Formula & Symmetry & Case & lab value & Theory & Remark & Result \\
\hline
RuIr & P4/mmm & +0.75% shear strain between [001] and [110] & - & DFT-r2SCAN & - & density of states within about 0.2 eV of the Fermi level 0.841 states/eV per atom; mean Fermi velocity 7.243 10⁵ m/s \\
ordered Hf$_{0.5}$Zr$_{0.5}$SeTe & P2/m, No. 10 & - & - & revTPSS & - & density of states within about 0.2 eV of the Fermi level 0.140 states/eV per atom \\
ZrOHCl & Pmm2, No. 25 & +0.8% biaxial strain in the (001) plane & - & PW91 & - & density of states within about 0.2 eV of the Fermi level 0.576 states/eV per atom; mean Fermi velocity 2.147 10⁵ m/s \\
AlCu & Pmmn, No. 59 & - & - & RPBE & - & density of states within about 0.2 eV of the Fermi level 0.247 states/eV per atom \\
AuHgSn$_8$ & C222, No. 21 & - & - & vdW-DF2 & doubtful & density of states within about 0.2 eV of the Fermi level 0.506 states/eV per atom \\
ZrN & P63/mmc & - & - & DFT-PBEsol & - & density of states within about 0.2 eV of the Fermi level 0.261 states/eV per atom \\
Pd$_2$CoNi & P3m1, No. 156 & - & - & AM05 & - & density of states within about 0.2 eV of the Fermi level 1.250 states/eV per atom; mean Fermi velocity 2.812 10⁵ m/s; spin polarisation near the Fermi level -67.81 %; largest spin moment on one atom 1.903 μB \\
NbSnTe4 & P3m1 & - & - & rVV10 & - & density of states within about 0.2 eV of the Fermi level 0.872 states/eV per atom \\
TiNbRu$_4$Al$_2$ & Pmm2, No. 25 & - & - & r2SCAN+rVV10 & - & density of states within about 0.2 eV of the Fermi level 0.676 states/eV per atom \\
Ti & Im-3m, No. 229 & - & - & MS2 & - & density of states within about 0.2 eV of the Fermi level 2.151 states/eV per atom; mean Fermi velocity 3.107 10⁵ m/s \\
Sn$_2$SiGe$_3$ & Imm2, No. 44 & -1% biaxial strain in the (001) plane & - & rSCAN & - & density of states within about 0.2 eV of the Fermi level 0.026 states/eV per atom \\
PbGeNAs & P3m1, No. 156 & - & - & DFT-PBEsol & - & density of states within about 0.2 eV of the Fermi level 0.335 states/eV per atom \\
ScBP$_2$ & P-3m1, No. 164 & at 7.5 GPa & - & DFT-r2SCAN & - & density of states within about 0.2 eV of the Fermi level 0.235 states/eV per atom \\
SrRuO$_3$ & Imma, No. 74 & +1.5% biaxial strain in the (001) plane & unstrained SrRuO3 (perovskite, Pnma): ordered moment 1.4 μB (for Ru, neutron diffraction) & DFT-r2SCAN & - & density of states within about 0.2 eV of the Fermi level 0.265 states/eV per atom; spin polarisation near the Fermi level -98.96 %; largest spin moment on one atom 1.145 μB \\
Mn3PtNi2Sb3 & P3m1 & - & - & DFT-PBEsol & - & density of states within about 0.2 eV of the Fermi level 0.247 states/eV per atom; spin polarisation near the Fermi level 91.80 %; largest spin moment on one atom 3.697 μB \\
ScSr2VO6 & P4/mmm & at 2 GPa & - & DFT-PBE & - & density of states within about 0.2 eV of the Fermi level 0.122 states/eV per atom \\
TiIrCo$_2$ & P4/mmm, No. 123 & +1% biaxial strain in the (110) plane & - & optB88-vdW & - & density of states within about 0.2 eV of the Fermi level 1.144 states/eV per atom; mean Fermi velocity 2.937 10⁵ m/s \\
L10 PdFe & - & - & ordered moment 3.01 μB (for Fe, extrapolated from room temperature to 0 K, by neutron diffraction) & DFT-PBE & - & density of states within about 0.2 eV of the Fermi level 0.690 states/eV per atom; mean Fermi velocity 4.634 10⁵ m/s; spin polarisation near the Fermi level -61.87 %; largest spin moment on one atom 2.963 μB \\
Ge$_2$Si$_2$C & R3m, No. 160 & - & - & DFT-PBEsol & - & density of states within about 0.2 eV of the Fermi level 0.151 states/eV per atom \\
Hf$_2$WMo$_2$C$_5$ & R-3m, No. 166 & - & - & DFT-PBE & - & density of states within about 0.2 eV of the Fermi level 0.414 states/eV per atom \\
NbTiSe$_3$Te & P3m1, No. 156 & +1.5% biaxial strain in the (0001) plane & - & LDA+SOC & - & density of states within about 0.2 eV of the Fermi level 0.922 states/eV per atom \\
PtRuGeSi & P2$_1$, No. 4 & on the lattice of PtNiGeSi & - & DFT-r2SCAN & - & density of states within about 0.2 eV of the Fermi level 0.286 states/eV per atom \\
PdAg$_7$ & Pmm2, No. 25 & - & - & WC & - & density of states within about 0.2 eV of the Fermi level 0.292 states/eV per atom \\
Zn$_3$Bi$_2$ & Pn-3m, No. 224 & - & - & DFT-r2SCAN & - & density of states within about 0.2 eV of the Fermi level 0.223 states/eV per atom \\